Computed values

Formula; Space group; Case; Functional; Volume [Å³/atom]; observed
Sn3Si3CGe5; P3m1; -; LDA; 22.1; -
Cd₂MnS₃; Imm2; -; PBEsol; 23.3; -
GaAlO3; R32; R32 order with 29% unlike pairs; MACE-MPA-0+D3(BJ) (machine-learned potential); 9.2; -
CuNbO₃; R3̄c; under biaxial strain of +1% in the (0001) plane; SevenNet-l3i5+D3(BJ) (machine-learned potential); 11.3; unstrained CuNbO3 (C2/m): volume 13.54 Å³/atom (diffraction)
half-Heusler ScAuSn; F-43m; +3% uniaxial strain along [001]; PBE; 23.2; unstrained ScAuSn (F-43m): volume 22.04 Å³/atom (diffraction)
PtIrSi; F4̄3m; -; MACE-MPA-0 (machine-learned potential); 15.2; -
EuCo₄Sn₆; I4̄2m; -; PBE+U; 19.7; -
rock-salt PbSe; Fm-3m; -; PBE; 30.0; volume 28.71 Å³/atom (diffraction)
ZrGeSi2O8; C2/m; -; r2SCAN; 9.4; -
ordered InTe₀.₅Se₀.₅; P4/mmm; under an applied pressure of 1.5 GPa; MACE-MPA-0 (machine-learned potential); 25.3; -
Li₄Ti₃Mn₅O₁₆; Cm; -; PBE+U; 10.5; -
CoCuAl₂; Cmme; -; PBE; 12.5; -
rutile-type ZrO2; P42/mnm; -; revTPSS; 13.0; ZrO2 (P21/c): volume 11.70 Å³/atom (diffraction)
RbAuO2; Cmcm; +0.8% biaxial strain in the (001) plane; PBEsol; 21.8; unstrained RbAuO2 (Cmcm): volume 20.89 Å³/atom (diffraction)
ordered Co₂Si₀.₇₅Ge₀.₂₅; Pm; alternating spin-up and spin-down (010) planes; PBE; 10.8; -
ordered PtPdGe₀.₅Si₁.₅; Pm; +3% [001] uniaxial strain; PET-MAD-S 1.6 (machine-learned potential); 15.4; -
PbSi₅C₃Ge₃; P3m1; -; GFN1-xTB (tight binding); 17.7; -
stannite copper cadmium tin selenide; -; under an applied pressure of 1 GPa; PET-OMat-S (machine-learned potential); 24.9; Cu2CdSnSe4 (I-42m) at ambient pressure: volume 24.26 Å³/atom (diffraction)
hcp nickel; -; -; revPBE; 11.1; Ni (Fm-3m): volume 10.94 Å³/atom (293 K, diffraction)
GeSi₅; Pmma; -; Tersoff (force field); 20.4; -
Cs3CuS; P63/mmc; -; PBEsol; 50.5; -
ordered Ba₁.₅Sr₀.₅MnO₃; Cc; -; PBE+U; 17.9; -
K₃LaI₆; Fm3̄m; -; r2SCAN; 53.9; -
PbSi4C5; R3m; -; GFN1-xTB (tight binding); 12.3; -